Simulation summary

MVS run on trigonal PtTi2S4Se2 (P3m1) (remark: doubtful: the gap is so narrow that the bands may be crossed or inverted) finished: calculated smallest direct gap = 0.184 eV
GGA-PBEsol run on tetragonal ZrMgBaSe4 (P4/nbm) finished: lowest optical phonon at the zone centre (negative if imaginary) = 32.45 cm⁻¹, mean electronic relative permittivity = 5.484, long-wavelength refractive index (mean over directions) = 2.342, birefringence (extraordinary less ordinary index) = -0.086
GGA-PBEsol run on rhombohedral ZrHfN2 (R-3m) finished: resistivity at 300 K = 12.6 μΩ cm
r2SCAN+D3(BJ)-ATM run on tetragonal AlSr3O4F (I4/mcm) finished: static dielectric constant = 16.1
OFR2 run on orthorhombic AlGa3Sb3N (Pmm2) finished: calculated band gap = 0.00 eV
r²SCAN run on tetragonal NiRu2W (I4/mmm) finished: lowest optical phonon at the zone centre (negative if imaginary) = 130.2 cm⁻¹
GGA-PBEsol run on monoclinic SnSe2O6 (P21/c), -2.4% isotropic strain within the (100) plane finished: lowest optical phonon at the zone centre (negative if imaginary) = 35.02 cm⁻¹
r²SCAN run on tetragonal AuTi3 (I4/mmm) (remark: doubtful) finished: mean Fermi velocity = 1.906 10⁵ m/s
r²SCAN run on triclinic GaAl7Sr2S14 (P1) finished: formation energy = -1.45 eV/atom
HSE06 run on monoclinic PtSBr2 (P21/m), -2% isotropic strain within the (100) plane finished: calculated band gap = 2.14 eV
GGA-PBEsol run on rhombohedral CaSrNBr (R3m) finished: formation energy = -1.48 eV/atom
WC run on tetragonal GaMnGe (P4/nmm), +2.25% [110]/[001] shear strain finished: calculated band gap = 0.00 eV
GGA-PBEsol run on orthorhombic In2AlIr3Ru3Zr3 (Imm2) finished: formation energy = -0.65 eV/atom
GGA-PBEsol run on tetragonal MgRb2GeTe4 (I-42m) (remark: without LO-TO splitting) finished: highest zone-center phonon = 261 cm-1
HSE12s run on CaNiC (P42/mmc) (remark: without LO-TO splitting) finished: highest zone-center phonon = 816 cm-1
WC run on cubic InFe2Ge (Fm-3m) (remark: not the ground state) finished: magnetic moment = 0.72 μB/atom
OFR2 run on cubic GaYLaSi (F-43m) finished: formation energy = -0.54 eV/atom
r²SCAN run on rhombohedral BiLi2K (R-3m) finished: volume = 29.4 Å³/atom
LDA run on triclinic PbSnGe2Si8 (P1), +2.4% isotropic strain within the (010) plane finished: volume = 22.8 Å³/atom
r2SCAN+rVV10 run on tetragonal Ni2Ir3Co3Si4 (I-42m) finished: formation energy = -0.31 eV/atom
r²SCAN run on MgY2SnN4 (I-42m) finished: formation energy = -1.01 eV/atom
HSE12 run on Sr2CuO3 (Immm), +1.2% biaxial strain in the (001) plane finished: volume = 14.6 Å³/atom [measured: unstrained Sr2CuO3 (Immm): volume = 14.54 Å³/atom (diffraction)]
LDA run on orthorhombic Cu2Rh4WMo (Cmmm) finished: density of states within about 0.4 eV of the Fermi level = 0.575 states/eV per atom
HSE06 run on tetragonal ZnW2Si3 (P4mm) finished: calculated band gap = 0.00 eV